First-principles data

Q: What does SevenNet-l3i5 (machine-learned potential) give for Pb$_{2}$ZrTiO$_{6}$ (P4/mmm, tetragonal)?
A: The arithmetic mean of the Voigt and Reuss shear moduli is 78.18 GPa, the VRH Young's modulus is 202.2 GPa, the second-order elastic constant C$_{11}$ is 268.9 GPa, the second-order elastic constant C$_{12}$ is 126.0 GPa, the second-order elastic constant C$_{13}$ is 99.24 GPa and the second-order elastic constant C$_{33}$ is 279.1 GPa.
Measurements on PbZr0.5Ti0.5O3 (alloy) find a shear modulus of 30 GPa (ceramic, sample possibly porous).

Task: estimate the PET-MAD-S 1.6 (machine-learned potential) result for ordered CuI$_{0.75}$Br$_{0.25}$ (P-43m, cubic).
Answer: arithmetic mean of the Voigt and Reuss shear moduli 14.32 GPa, VRH Young's modulus 39.01 GPa, ω$_{max}$(Γ) of the simulation cell 158.6 1/cm, alloy formation enthalpy from the F-43m parent compounds CuI and CuBr 5.455 meV per atom, Hill-averaged Poisson ratio 0.362 and polycrystalline longitudinal elastic wave velocity v$_{l}$ 3.410 km/s

Q: What does MACE-MPA-0 (machine-learned potential) give for ordered NiGe$_{0.5}$Si$_{0.5}$ (Pmc2$_{1}$, orthorhombic)?
A: The arithmetic mean of the Voigt and Reuss shear moduli is 66.93 GPa and the VRH Young's modulus is 174.5 GPa.

Task: estimate the MACE-MPA-0 (machine-learned potential) result for CoPtGe$_{2}$ (Pmn2$_{1}$, orthorhombic).
Answer: arithmetic mean of the Voigt and Reuss shear moduli 60.15 GPa, VRH Young's modulus 158.6 GPa, Hill-averaged Poisson ratio 0.318, polycrystalline longitudinal elastic wave velocity v$_{l}$ 4.519 km/s, transverse acoustic velocity v$_{T}$ in polycrystalline form 2.335 km/s and Debye temperature from elastic wave velocities 315.4 K

Q: What does PET-OMat-S (machine-learned potential) give for MnFe$_{2}$ (Cmmm, orthorhombic)?
A: The arithmetic mean of the Voigt and Reuss shear moduli is 77.24 GPa and the VRH Young's modulus is 202.0 GPa.

Q: What does PBEsol give for HgTe (F-43m) (remark: doubtful)?
A: The arithmetic mean of the Voigt and Reuss shear moduli is 11.49 GPa, the VRH Young's modulus is 31.59 GPa, the second-order elastic constant C$_{11}$ is 50.22 GPa, the second-order elastic constant C$_{12}$ is 37.96 GPa, the second-order elastic constant C$_{44}$ is 17.47 GPa and the Hill-averaged Poisson ratio is 0.375.
In the lab, HgTe (F-43m) shows a shear modulus of 14.7 GPa, a Young's modulus of 39.4 GPa (290 K, Hill average from single-crystal stiffnesses), a C11 of 54.8 GPa (zincblende, 290 K), a C12 of 36.6 GPa (zinc blende, 300 K), a C44 of 21.1 GPa (single crystal) and a Poisson's ratio of 0.344 (isotropic average of measured elastic constants).

Q: What does LDA give for BiSbSeTe$_{2}$ (R3m, rhombohedral)?
A: The arithmetic mean of the Voigt and Reuss shear moduli is 27.75 GPa, the VRH Young's modulus is 69.25 GPa, the second-order elastic constant C$_{11}$ is 88.83 GPa, the second-order elastic constant C$_{12}$ is 25.13 GPa, the second-order elastic constant C$_{13}$ is 32.09 GPa and the second-order elastic constant C$_{33}$ is 60.05 GPa.

Q: What does MACE-MPA-0 (machine-learned potential) give for MgCd$_{2}$ZnS$_{4}$ (P3m1, trigonal)?
A: The arithmetic mean of the Voigt and Reuss shear moduli is 17.84 GPa, the VRH Young's modulus is 48.26 GPa, the second-order elastic constant C$_{11}$ is 78.64 GPa, the second-order elastic constant C$_{12}$ is 44.88 GPa, the second-order elastic constant C$_{13}$ is 36.71 GPa and the second-order elastic constant C$_{33}$ is 98.12 GPa.

Q: What does rVV10 give for Ge4STe2Se (Pm)?
A: The arithmetic mean of the Voigt and Reuss shear moduli is 12.84 GPa, the VRH Young's modulus is 33.19 GPa, the ω$_{max}$(Γ) of the simulation cell is 274.8 1/cm and the Hill-averaged Poisson ratio is 0.292.

Task: estimate the MACE-MPA-0 (machine-learned potential) result for ordered Hf$_{0.5}$Ti$_{0.5}$Se$_{2}$ (Pc, monoclinic).
Answer: arithmetic mean of the Voigt and Reuss shear moduli 25.22 GPa, VRH Young's modulus 63.83 GPa, Hill-averaged Poisson ratio 0.265, polycrystalline longitudinal elastic wave velocity v$_{l}$ 3.388 km/s, transverse acoustic velocity v$_{T}$ in polycrystalline form 1.915 km/s and Debye temperature from elastic wave velocities 226.9 K

Q: What does PBEsol give for Zn$_{5}$S$_{3}$SeTe (Imm2, orthorhombic)?
A: The arithmetic mean of the Voigt and Reuss shear moduli is 29.56 GPa, the VRH Young's modulus is 77.08 GPa, the Hill-averaged Poisson ratio is 0.304, the polycrystalline longitudinal elastic wave velocity v$_{l}$ is 4.641 km/s and the transverse acoustic velocity v$_{T}$ in polycrystalline form is 2.463 km/s.

Q: What does MACE-MPA-0 (machine-learned potential) give for Sn4Ge9Si3 (P3m1)?
A: The arithmetic mean of the Voigt and Reuss shear moduli is 29.09 GPa, the VRH Young's modulus is 75.76 GPa, the second-order elastic constant C$_{11}$ is 103.2 GPa, the second-order elastic constant C$_{12}$ is 46.60 GPa, the second-order elastic constant C$_{13}$ is 38.28 GPa and the second-order elastic constant C$_{33}$ is 122.3 GPa.

Task: estimate the PET-MAD-S 1.6 (machine-learned potential) result for ordered InP$_{0.4}$Sb$_{0.6}$ (Imm2, orthorhombic).
Answer: arithmetic mean of the Voigt and Reuss shear moduli 23.71 GPa, VRH Young's modulus 61.42 GPa, Hill-averaged Poisson ratio 0.295, empirically estimated Vickers hardness 3.581 GPa, polycrystalline longitudinal elastic wave velocity v$_{l}$ 3.893 km/s and transverse acoustic velocity v$_{T}$ in polycrystalline form 2.099 km/s

Q: What does PET-MAD-S 1.6 (machine-learned potential) give for Tl$_{3}$AsSeS$_{2}$ (Cm, monoclinic)?
A: The arithmetic mean of the Voigt and Reuss shear moduli is 6.94 GPa, the VRH Young's modulus is 18.42 GPa, the ω$_{max}$(Γ) of the simulation cell is 342.6 1/cm, the Hill-averaged Poisson ratio is 0.327, the polycrystalline longitudinal elastic wave velocity v$_{l}$ is 1.980 km/s and the transverse acoustic velocity v$_{T}$ in polycrystalline form is 1.004 km/s.

Task: estimate the r2SCAN+D3(BJ) result for ordered ZnS$_{0.75}$Te$_{0.25}$ (Amm2, orthorhombic).
Answer: arithmetic mean of the Voigt and Reuss shear moduli 32.92 GPa, VRH Young's modulus 85.70 GPa, Hill-averaged Poisson ratio 0.302, polycrystalline longitudinal elastic wave velocity v$_{l}$ 4.935 km/s, transverse acoustic velocity v$_{T}$ in polycrystalline form 2.630 km/s and Debye temperature from elastic wave velocities 316.2 K

Q: What does PBE give for K$_{2}$Sn$_{2}$AsSb (P3m1, trigonal)?
A: The arithmetic mean of the Voigt and Reuss shear moduli is 13.51 GPa, the VRH Young's modulus is 33.77 GPa, the second-order elastic constant C$_{11}$ is 45.55 GPa, the second-order elastic constant C$_{12}$ is 14.56 GPa and the second-order elastic constant C$_{13}$ is 13.15 GPa.

Q: What does SevenNet-0 (machine-learned potential) give for YSc$_{2}$N$_{3}$ (Immm, orthorhombic)?
A: The arithmetic mean of the Voigt and Reuss shear moduli is 105.1 GPa, the VRH Young's modulus is 268.1 GPa, the Hill-averaged Poisson ratio is 0.276, the polycrystalline longitudinal elastic wave velocity v$_{l}$ is 8.380 km/s, the transverse acoustic velocity v$_{T}$ in polycrystalline form is 4.662 km/s and the Debye temperature from elastic wave velocities is 663.5 K.

Q: What does PET-OMat-S (machine-learned potential) give for Zr$_{4}$Co$_{4}$BiSb$_{3}$ (P-43m, cubic)?
A: The arithmetic mean of the Voigt and Reuss shear moduli is 77.81 GPa, the VRH Young's modulus is 191.0 GPa, the ω$_{max}$(Γ) of the simulation cell is 247.2 1/cm, the alloy formation enthalpy from the F-43m parent compounds ZrCoBi and ZrCoSb is 3.977 meV per atom, the Hill-averaged Poisson ratio is 0.227 and the polycrystalline longitudinal elastic wave velocity v$_{l}$ is 5.100 km/s.

Task: estimate the SevenNet-l3i5 (machine-learned potential) result for ScInO$_{3}$ (R-3, rhombohedral).
Answer: arithmetic mean of the Voigt and Reuss shear moduli 65.38 GPa, VRH Young's modulus 172.6 GPa, second-order elastic constant C$_{11}$ 267.8 GPa, second-order elastic constant C$_{12}$ 137.7 GPa, second-order elastic constant C$_{13}$ 107.5 GPa and second-order elastic constant C$_{33}$ 215.7 GPa

Task: estimate the PBE result for diamond cubic Si.
Answer: arithmetic mean of the Voigt and Reuss shear moduli 61.29 GPa, VRH Young's modulus 148.7 GPa, second-order elastic constant C$_{11}$ 149.0 GPa, second-order elastic constant C$_{12}$ 54.96 GPa, second-order elastic constant C$_{44}$ 73.19 GPa and Hill-averaged Poisson ratio 0.213
In the lab, Si (Fd-3m) shows a shear modulus of 66.6 GPa (isotropic aggregate from single-crystal elastic constants), a Young's modulus of 169 GPa (diamond, 298 K, in the (111) plane), a C11 of 165.8 GPa (single crystal, 300 K), a C12 of 63.9 GPa (diamond, single crystal, pure), a C44 of 79.6 GPa (single crystal, 298 K, adiabatic) and a Poisson's ratio of 0.22 (298 K).

Q: What does PET-OMat-S (machine-learned potential) give for Mo$_{3}$Ni$_{2}$ (C2/m, monoclinic)?
A: The arithmetic mean of the Voigt and Reuss shear moduli is 88.42 GPa, the VRH Young's modulus is 235.2 GPa, the ω$_{max}$(Γ) of the simulation cell is 261.8 1/cm, the Hill-averaged Poisson ratio is 0.330, the polycrystalline longitudinal elastic wave velocity v$_{l}$ is 5.960 km/s and the transverse acoustic velocity v$_{T}$ in polycrystalline form is 3.002 km/s.

Q: What does PBE give for antifluorite K$_{2}$Se (Fm-3m, cubic)?
A: The arithmetic mean of the Voigt and Reuss shear moduli is 8.58 GPa, the VRH Young's modulus is 21.89 GPa, the second-order elastic constant C$_{11}$ is 29.42 GPa, the second-order elastic constant C$_{12}$ is 9.69 GPa and the second-order elastic constant C$_{44}$ is 7.76 GPa.

Task: estimate the PBEsol result for ordered Ta$_{0.5}$Nb$_{0.5}$P (Pc, monoclinic) (remark: doubtful).
Answer: arithmetic mean of the Voigt and Reuss shear moduli 126.3 GPa, VRH Young's modulus 316.1 GPa, Hill-averaged Poisson ratio 0.251, polycrystalline longitudinal elastic wave velocity v$_{l}$ 6.501 km/s, transverse acoustic velocity v$_{T}$ in polycrystalline form 3.746 km/s and Debye temperature from elastic wave velocities 496.8 K

Q: What does SevenNet-l3i5 (machine-learned potential) give for InAlO$_{3}$ (C2/m, monoclinic)?
A: The arithmetic mean of the Voigt and Reuss shear moduli is 61.32 GPa and the VRH Young's modulus is 160.4 GPa.